Calculated properties

eta-AuSn<sub>4</sub> (001) (Ccce, #68), 13.3 Å film
functional: PBE
work function: 4.2 eV

La<sub>5</sub>Pb<sub>3</sub>Cl (P6<sub>3</sub>/mcm, #193)
functional: PBEsol
calculated gap between filled and empty levels: 0.000 eV

HfZrBr<sub>3</sub>Cl<sub>5</sub> (P1, #1)
functional: optB88-vdW
volume: 29 Å³/atom

NdPt3 (Pm-3m)
functional: MACE-MPA-0 (machine-learned potential)
volume: 19 Å³/atom
measured: volume 16.72 Å³/atom (diffraction)

ordered LiBr<sub>0.5</sub>Cl<sub>0.5</sub> (P4/mmm, #123)
functional: LDA
volume: 17 Å³/atom

B<sub>3</sub>AlN<sub>4</sub> (P3m1, #156)
functional: SevenNet-l3i5 (machine-learned potential)
energy of formation: -1.0 eV/atom

PbSnSeTe (R3m, #160), I<sub>Te</sub> center, 1 in 7
functional: PBEsol
remark: doubtful
substitution energy: -0.3 eV

Hf2ZrS2Se4, sheet
functional: PW91
ionization energy: 5.7 eV

monoclinic Mo4ReS10 (Cm), 2D sheet, 2 layers
functional: vdW-DF-cx
work function: 4.2 eV

Hf<sub>2</sub>PbSi (100) (Pmn2<sub>1</sub>, #31), 7.9 Å film
functional: MACE-MPA-0 (machine-learned potential)
surface energy: 1.3 J/m2

Hf<sub>2</sub>GeSiTe<sub>2</sub> (P-4m2, #115), substitutional vanadium on the Hf site, 1 in 8
functional: PBEsol
substitution energy: 1.8 eV

MgZnSSe (11-20) (R3m, #160), 4.0 Å film
functional: HSE06@PBE
ionization energy: 7.0 eV

wurtzite gallium nitride (10-10), 11.0 Å film
functional: HSE06@PBE
calculated band gap: 2.9 eV
measured: bulk GaN (P63mc): band gap 3.42 eV (direct)

α-Ti (P63/mmc), (0001) surface, 11.3 Å film
functional: LDA
mean distance to the nearest neighbour: 2.712 Å
distance between the film's outermost nuclei: 8.854 Å
shortest distance between two atoms: 2.678 Å

alpha-quartz germanium dioxide
functional: rigid-ion Morse (force field)
volume: 17 Å³/atom
measured: volume 13.54 Å³/atom (298 K, diffraction)

CoIrCl<sub>6</sub> (C2, #5), nanosheet, 1 layer
functional: rev-vdW-DF2
calculated band gap: 1.1 eV

bismuth telluride (Bi<sub>2</sub>Te<sub>3</sub>) (R-3m, #166)
functional: LDA
calculated smallest direct gap: 0.177 eV
measured: smallest direct gap 0.18 eV

B2 potassium iodide (110), 9.2 Å film
functional: PBE+SOC
electron affinity: 1.5 eV
measured: KI (Fm-3m): electron affinity 1.1 eV

zincblende boron arsenide, V<sub>B</sub><sup>0</sup> center, 54-atom cell
functional: PBE
mean outward shift of the defect site's first shell of neighbours: -0.026 Å
largest shift of a host atom: 0.026 Å

orthorhombic magnesium germanium nitride (100), 11.0 Å film
functional: PBEsol
surface energy: 1.8 J/m2

Al<sub>4</sub>GeO<sub>8</sub> (001) (C2/m, #12), 15.2 Å film
functional: AM05
ionization energy: 6.6 eV

r-boron nitride, nanosheet, 2 layers
functional: LDA
hole mass (harmonic mean over directions): 1.344 m_e

Si4Ge3C (Cm)
functional: PBEsol
volume: 18 Å³/atom

ordered GaP<sub>0.5</sub>As<sub>0.5</sub>, (100) surface slab, about 8 Å thick ({11-20} on the underlying hexagonal axes), with Sb for the outermost As
functional: revPBE
ionization energy: 5.1 eV

RuFe<sub>2</sub>Ni (P4/mmm, #123)
functional: PBE
density of states within about 0.2 eV of the Fermi level: 1.669 states/eV per atom
mean Fermi velocity: 1.863 10⁵ m/s
spin polarisation near the Fermi level: -24.56 %
shear modulus (Hill average): 44.57 GPa
Young's modulus (Hill average): 121.5 GPa
elastic constant C11: 202.3 GPa

CeNi<sub>2</sub>Ge<sub>2</sub> (I4/mmm, #139)
functional: PBEsol
lattice constant a: 4.081 Å
lattice constant c: 9.652 Å
density: 8.320 g/cm³
mean distance to the nearest neighbour: 2.506 Å
shortest distance between two atoms: 2.345 Å
measured: a = 4.154, c = 9.851 Å (X-ray diffraction)

rocksalt lutetium monosulfide (Fm-3m, #225)
functional: r2SCAN+D3(BJ)+SOC
calculated band gap: 0.0 eV

copper (Cu) (Fm-3m, #225), H<sub>i</sub><sup>0</sup> center, 27-atom cell
functional: PBEsol
largest shift of a host atom: 0.038 Å

ordered Hf<sub>0.5</sub>Zr<sub>0.5</sub>O<sub>2</sub> (010) (Pmmn, #59), 3.5 Å film
functional: LDA
surface energy: 1.2 J/m2

Nb2CN (P-3m1), neutral C-on-N antisite, under +2% of biaxial strain in the (0001) plane, 36-atom cell
functional: WC
density of states within about 0.4 eV of the Fermi level: 0.427 states/eV per atom

Sn<sub>2</sub>Pb<sub>2</sub>Si<sub>4</sub>C<sub>5</sub>Ge<sub>3</sub> (Pm, #6)
functional: MACE-MPA-0 (machine-learned potential)
shear modulus (Hill average): 29.13 GPa
Young's modulus (Hill average): 77.95 GPa
highest zone-centre vibration of the computed cell: 620.7 cm⁻¹
energy of mixing from Sn4Si4C5Ge3 and Pb4Si4C5Ge3 in the Pm structure: -13.09 meV/atom
Poisson's ratio (Hill average): 0.338
longitudinal speed of sound in a polycrystal: 4.417 km/s

LiC (100) (Immm, #71), 9.1 Å film
functional: PBE
electron affinity: 2.7 eV